crystal & space group & case & method & remark & result & lab value \\
\hline
trigonal BaCd₂P₂ & P3̄m1 & - & revTPSS & - & calculated energy gap 0.81 eV & band gap = 1.51 eV (extrapolated with Varshni's formula, for 0 K, by photoluminescence) \\
Sb2Se2Te & - & sheet, +1.5% biaxial strain in its plane & DFT (PBE) & without LO-TO splitting & highest optical phonon frequency at Γ 183 cm⁻¹ & - \\
WMoSe4 & Pmma & +2% biaxial strain in the (100) plane & MACE-MPA-0+D3(BJ) (machine-learned potential) & - & total energy per atom referenced to zero strain 11.49 meV per atom; average in-plane normal stress (+ tensile, − compressive) 4.358 GPa & - \\
trigonal MgGe₂PbO₅ & P3m1 & - & rVV10 & - & D_calc 5.579 g/cm³; mean nearest-neighbour (NN) spacing 2.121 Å; unit-cell parameter a 3.359 Å; c 13.91 Å; mean bond length between the Pb site and its 6 nearest neighbours 2.259 Å & - \\
tetragonal Sr₂LuNbO₆ & P4/mmm & - & DFT-LDA & - & atomic volume 13.6 Å³/atom & - \\
orthorhombic ordered Hf₀.₂₅Zr₀.₂₅Ti₀.₅N & Pmmm & - & SevenNet-l3i5 (machine-learned potential) & - & arithmetic mean of the Voigt and Reuss shear moduli 135.6 GPa; VRH-averaged elastic modulus E 346.2 GPa & - \\
PbFCl-type zirconium oxysulfide & - & -1.2% biaxial strain in the (110) plane & r2SCAN meta-GGA & - & conduction-band effective mass 0.42 m_e & - \\
GaB7N8 & Imm2 & - & GFN1-xTB (tight binding) & - & atomic volume 10.5 Å³/atom & - \\
CsMnP & P4/nmm & spins alternating (100) planes & DFT (PBEsol) & - & density of states within about 0.4 eV of the Fermi energy 0.673 states/eV per atom; maximum local spin moment 2.633 Bohr magnetons; ΔE vs. FM start -7.21 meV per Mn atom & CsMnP (P4/nmm): ordered moment = 3.55 μB (powder, for Mn, 5 K, neutron diffraction) \\
InAlP2 & R3m & +1.2% uniaxial strain along [11-20] & DFT-LDA & - & directional harmonic mean hole mass ⟨1/mh*⟩⁻¹ 0.251 m_e; total energy per atom referenced to zero strain 1.045 meV per atom; uniaxial stress σ (positive in tension) 1.246 GPa & - \\
tetragonal ordered Rb₁.₅K₁.₅CuO & P4̄m2 & - & DFT (PBE) & - & bulk elastic modulus 15 GPa & - \\
hexagonal vanadium monocarbide (VC) & P6₃/mmc & started as wurtzite & WC & - & DOS at EF 0.681 states/eV per atom; Fermi velocity averaged over the Fermi surface 3.678 10⁵ m/s & - \\
rhombohedral ordered Al₀.₂₅Ga₀.₇₅Sb₀.₂₅P₀.₇₅ & R3m & on the lattice of AlGa3AsP3 & r2SCAN meta-GGA & - & conduction-band effective mass 0.23 m_e & - \\
PdAuAg6 & P4/mmm & -3% uniaxial strain along [001], other dimensions held & EAM (force field) & - & total energy per atom referenced to zero strain 7.147 meV per atom; uniaxial stress σ (positive in tension) -4.876 GPa & - \\
rhombohedral Mg₂ZrGeO₆ & R3 & - & SevenNet-0 (machine-learned potential) & - & C44 63.22 GPa; Poisson's ratio from the Hill-averaged bulk and shear moduli 0.284; vL (polycrystal) 7.058 km s⁻¹; S-wave velocity of the polycrystalline material 3.876 km s⁻¹; θD from the mean sound velocity 578.2 K & - \\
Sc2GeSiO7 & Cm & +1.6% biaxial strain in the (010) plane & DFT (PBE) & - & conduction-band effective mass 2.50 m_e & - \\
La2YLuO6 & P3m1 & -3% biaxial strain in the (0001) plane, other dimensions held & DFT (PBE) & - & conduction-band effective mass 1.54 m_e & - \\
tetragonal Fe₉Ga₂Al & I4/mmm & - & PET-OMat-S (machine-learned potential) & - & arithmetic mean of the Voigt and Reuss shear moduli 42.03 GPa; VRH-averaged elastic modulus E 112.3 GPa; C11 239.4 GPa; C12 -7.31 GPa; C13 111.7 GPa; C33 115.6 GPa & - \\
hcp Co & P63/mmc & - & DFT (PBE) & - & total magnetic moment per atom 1.62 μB per atom & saturation moment per atom = 1.715 μB (extrapolated to 0 K) \\
cubic NaGeI₃ & - & - & DFT-LDA & doubtful: the gap is so narrow that the bands may be crossed or inverted & calculated energy gap 0.09 eV & - \\
orthorhombic Ag₃Sb & Pmm2 & - & SCAN & - & density of states within about 0.2 eV of the Fermi energy 0.279 states/eV per atom; Fermi velocity averaged over the Fermi surface 9.661 10⁵ m/s & - \\
Co2Mg11 & I-43m & - & DFT (PBE) & doubtful & density of states within about 0.4 eV of the Fermi energy 0.543 states/eV per atom & - \\
trigonal MgAl₂SiO₆ & P3̄m1 & +1.5% biaxial strain in the (0001) plane & GW (G₀W₀@PBEsol) & - & calculated direct band gap 3.540 eV & - \\
rhombohedral MoCu & R3̄m & - & r2SCAN+rVV10 & - & atomic volume 13.7 Å³/atom & - \\